We ran r²SCAN on FeBiLaScO₆ (space group R3, no. 146) (+0.75% strain applied along the [0001] axis) (remark: not the ground state) and found that its volume is 13.0 Å³ per atom.
We ran PET-OMat-S (machine-learned potential) on GaTl₂ScSe₄ (space group P2/m, no. 10) and found that its energy of formation is -0.81 eV per atom.
When HfN (space group P6₃/mmc, no. 194) (+3.6% strain applied along the [0001] axis) is calculated with PW91 (remark: doubtful), the mean Fermi velocity is 5.067 10⁵ m/s.
As measured, In3Y (Pm-3m) at ambient pressure has a volume of 24.33 Å³/atom (diffraction). When In₃Y (space group Fm3̄m, no. 225) (under 3 GPa pressure) is calculated with PBEsol, the volume is 23.8 Å³ per atom.
When FeCoNi2B4 (space group Pmm2) (Pmm2 order with 20% unlike pairs) is calculated with LDA, the computed band gap is 0.00 eV.
When P2TeO8 (space group Pnnm) (+1.5% biaxial strain in the (001) plane) is calculated with PET-OMAD-S (machine-learned potential), the volume is 13.1 Å³ per atom.
We ran PBE on Ta2Mo2Se5Te3 (space group P3m1) (remark: doubtful) and found that its density of states within about 0.4 eV of the Fermi level is 0.441 states/eV per atom.
We ran PBEsol on Sn₆SSe₃Te₂ (space group C2/m, no. 12) and found that its volume is 27.5 Å³ per atom.